DFT results

Task: estimate the DFT (r2SCAN) result for a neutral N interstitial (N_i) in PdBiSe (space group P3m1) (27-atom host supercell).
Answer: density of states within about 0.4 eV of the Fermi level 0.425 states/eV per atom

Task: estimate the r²SCAN+rVV10 result for Ni5PdAgBi (space group Amm2).
Answer: density of states within about 0.4 eV of the Fermi level 0.886 states/eV per atom, spin polarisation near the Fermi level -51.02 %, largest spin moment on one atom 0.468 μB and energy of mixing from Pd6AgBi and Ni6AgBi in the P4/mmm structure 24.68 meV/atom

Task: estimate the DFT (LDA) result for a sheet of ZrTe2 (space group P63mc) (1 layer) (remark: doubtful).
Answer: work function 5.12 eV

Q: What does DFT (r2SCAN) give for a neutral Au-on-Ca antisite in CaAu2GaGe (space group P4/nmm) (30-atom cell)?
A: The density of states within about 0.4 eV of the Fermi level is 0.390 states/eV per atom.

Task: estimate the DFT (r2SCAN) result for the (010) face of WMo2Ge6 (space group Immm) (d_slab = 8.2 Å).
Answer: surface energy 1.55 J/m²

Q: What does DFT (r2SCAN) give for Ta4Mo2ZnGa3 (space group Amm2)?
A: The formation energy is -0.21 eV per atom.

Task: estimate the hybrid DFT (HSE06) result for a neutral Al vacancy (VAl) (site 1 of 9) in Pt5NiAl9 (space group P3m1) (45-atom host supercell).
Answer: density of states within about 0.4 eV of the Fermi level 0.200 states/eV per atom

Q: What does DFT (r2SCAN) give for the (001) face of K2TiBr4I2 (space group C2/m) (d_slab = 12.5 Å)?
A: The electron affinity is 4.74 eV.

Task: estimate the r²SCAN+rVV10 result for a neutral S vacancy (VS) (next to 1 Al, 2 Cr and 1 Zn) in ZnCrAlS4 (space group Imma) (28-atom host supercell).
Answer: net spin moment of the cell 12 μB and largest spin moment on one atom 2.936 μB

Q: What does revTPSS give for a neutral Bi vacancy (VBi) in Ba2CuBiO6 (space group I4/mmm) (40-atom host supercell) (remark: doubtful: the moment doesn't fit the electron count, so bands are partly filled on this k-mesh)?
A: The net spin moment of the cell is 2.411 μB and the largest spin moment on one atom is 0.318 μB.

Q: What does hybrid DFT (HSE06) give for Hf3Zr2TaN6 (space group P3m1)?
A: The density of states within about 0.4 eV of the Fermi level is 0.219 states/eV per atom.

Task: estimate the r²SCAN+rVV10 result for an As dopant on a Sb site (AsSb) in Pt2SbSe3 (space group P-3) (1 of 6 replaced).
Answer: density of states within about 0.4 eV of the Fermi level 0.365 states/eV per atom

Q: What does DFT (r2SCAN) give for Y substituting for Sc in Sc2Fe3Al (space group P63/mmc) (1 in 12)?
A: The substitution energy is 0.65 eV.

Task: estimate the rev-vdW-DF2 result for the (110) face of CaNi2In2 (space group C2/m) (d_slab = 11.1 Å).
Answer: density of states within about 0.2 eV of the Fermi level 0.680 states/eV per atom

Task: estimate the DFT (r2SCAN) result for the (11-20) surface of Ba2NiCu (space group R3m) (6.4 Å film).
Answer: surface energy 0.52 J/m²

Q: What does DFT (PBEsol) give for a Cd dopant on a Mg site (CdMg) in MgSc2CSn (space group P2/m) (1 of 6 replaced)?
A: The density of states within about 0.4 eV of the Fermi level is 0.229 states/eV per atom.

Q: What does hybrid DFT (HSE06) give for the (110) face of CoPtNi2 (space group P4mm) (d_slab = 5.5 Å)?
A: The density of states within about 0.2 eV of the Fermi level is 0.334 states/eV per atom, the spin polarisation near the Fermi level is -22.48 % and the largest spin moment on one atom is 2.412 μB.

Q: What does BEEF-vdW give for the (001) face of lithium cadmium borate (space group P-1) (d_slab = 11.0 Å)?
A: The electron affinity is 3.39 eV.

Task: estimate the optPBE-vdW result for the (010) face of SrAgVTe3 (space group P2_1/m) (d_slab = 8.4 Å).
Answer: net magnetic moment 0.33 μB per atom

Task: estimate the HISS result for ScGa3Al3N7 (space group R3m).
Answer: calculated widest gap near the Fermi level 3.182 eV and calculated gap between filled and empty levels 3.182 eV

Q: What does DFT (r2SCAN) give for Mg3Pt7 (space group C2/m)?
A: The shortest distance between two atoms is 2.705 Å.

Task: estimate the DFT (r2SCAN) result for GeSi7 (space group Cm).
Answer: lattice constant a 12.81 Å, lattice constant b 3.866 Å, lattice constant c 6.691 Å and β of the conventional cell 100.0 °

Q: What does r²SCAN+D4 give for a sheet of Sb6SSe3Te5 (space group Cm) (2 layers)?
A: The cleavage energy is 0.24 J/m².

Q: What does DFT (r2SCAN) give for a two-dimensional crystal of Sn3ZnO4 (space group Amm2) (layer count 1) (remark: doubtful)?
A: The electron affinity is 2.22 eV.

Q: What does DFT (PBEsol) give for a neutral Ni vacancy (12-fold site) in ZrNi12 (space group I4/mmm) (26-atom cell)?
A: The density of states within about 0.4 eV of the Fermi level is 1.568 states/eV per atom, the spin polarisation near the Fermi level is -40.22 %, the net spin moment of the cell is 8.572 μB and the largest spin moment on one atom is 0.486 μB.

Task: estimate the hybrid DFT (HSE06) result for CsFe2SbP (space group Cmcm) (remark: doubtful: it includes the strain energy of another functional's geometry).
Answer: formation energy 0.02 eV per atom

Task: estimate the DFT (r2SCAN) result for the (001) face of Tl2HgBr4 (space group C2/m) (d_slab = 14.8 Å).
Answer: electron affinity 3.55 eV

Q: What does hybrid DFT (HSE06) give for the (100) face of MnZn2N3 (space group Cmc2_1) (d_slab = 4.7 Å) (remark: not the ground state; doubtful: this k-mesh is coarse for a metal)?
A: The ionization potential is 5.21 eV.

Task: estimate the DD-PBE0 result for Ca4Bi6O13 (space group Pm).
Answer: calculated widest gap near the Fermi level 3.423 eV and calculated gap between filled and empty levels 3.423 eV
In the lab, Ca4Bi6O13 (Amm2) shows a band gap of 2.82 eV (powder, diffuse reflectance).

Task: estimate the hybrid DFT (HSE06) result for a Te dopant on a Br site (TeBr) in RbCaBrI2 (space group P2_1/m) (1 of 6 replaced).
Answer: calculated widest gap near the Fermi level 2.333 eV, calculated gap between filled and empty levels 1.330 eV and net spin moment of the cell 1 μB

Task: estimate the HSE12s result for SrInAlGe2 (space group P3m1).
Answer: density of states within about 0.2 eV of the Fermi level 0.062 states/eV per atom

Q: What does MS1 give for a Ce dopant on a Ti site (CeTi) in Cu3Au-type TiPt3 (1 of 8 replaced) (remark: doubtful: it includes the strain energy of another functional's geometry)?
A: The substitution energy is 0.81 eV.